W6Mo (space group R-3), (11-20) surface, 6.0 Å film by GGA-PBE → work function 4.45 eV
(010)-oriented Zr3WRu2Si3 surface (space group Amm2, #38), film 5.9 angstroms in thickness by GGA-PBE → work function 3.91 eV
Cd, (111) film, about 13 Å thick, with Sb for the outermost Cd by rSCAN (remark: doubtful) → work function 4.45 eV
(100)-oriented Ni2CuSn surface (space group Ama2, #40), film 8.5 angstroms in thickness by GGA-PBE → work function 4.69 eV
Li2CuGe (space group F-43m), (110) surface, 8.5 Å film by revPBE+D3(BJ) → work function 3.83 eV
(11-20)-oriented Ti2CN surface (space group R-3m, #166), film 4.5 angstroms in thickness by r²SCAN → work function 3.81 eV
MgCuSn (space group F-43m), (110) surface, 6.6 Å film by LDA → work function 4.41 eV
HfZrC2 (space group P4/mmm), (110) surface, 11.6 Å film by PW91 → work function 4.15 eV
(010)-oriented TiMo3CN surface (space group Imm2, #44), film 4.2 angstroms in thickness by GGA-PBEsol → work function 4.16 eV
(0001)-oriented Li2AuP surface (space group P6_3/mmc, #194), film 7.8 angstroms in thickness by GGA-PBE → work function 1.81 eV
(001)-oriented C49-titanium disilicide surface, film 5.3 angstroms in thickness by PW91 → work function 4.48 eV [expt.: TiSi2 (Fddd): work function 4 eV]
(001)-oriented PdNiGeSi surface (space group P2_1/m, #11), film 12.0 angstroms in thickness by GGA-PBEsol → work function 4.62 eV
(101)-oriented SrCo2As2 surface (space group I4/mmm, #139), film 11.3 angstroms in thickness by RPBE → work function 4.11 eV
(110)-oriented face-centered cubic platinum surface, film 12.5 angstroms in thickness by GGA-PBEsol → work function 5.43 eV [expt.: work function 5.4 eV ((110) face)]
FeCoNi, slab cut parallel to the (001) plane, ≈12-Å-thick layer with the outermost Fe substituted by Pd, indices in the ordered crystal's lattice basis by GGA-PBE → work function 4.99 eV
(100)-oriented ScNi2Si2 surface (space group I4/mmm, #139), film 5.7 angstroms in thickness by GGA-PBE → work function 4.40 eV
(10-10)-oriented MgZn2-type ZrRe2 surface, film 4.6 angstroms in thickness by GGA-PBE → work function 3.92 eV
SnCuO2 (space group P4mm, #99), freestanding sheet, number of layers: 3 by LDA (remark: doubtful) → work function 5.56 eV
IrCu2Al3 (space group Cmmm), (100) surface, 4.2 Å film by r²SCAN → work function 4.69 eV
(100)-oriented LiFeF4 surface (space group Cmmm, #65), film 9.7 angstroms in thickness by GGA-PBE (remark: not the ground state) → work function 8.03 eV
HfTaSn2S8 (space group P2/m, #10), freestanding sheet, number of layers: 2 by PBE+D3(BJ) → work function 5.73 eV
δ′-Ti2N (space group I41/amd), (001) surface, 8.9 Å film by BLYP → work function 3.24 eV
SnPtS2Se2, Bi substituting for Se in a sheet, 25% Bi by LDA (remark: doubtful) → work function 5.85 eV
(0001)-oriented α-zirconium surface, film 15.5 angstroms in thickness by revPBE → work function 4.06 eV [expt.: Zr (hcp, P63/mmc): work function 4.1 eV (298.15 K)]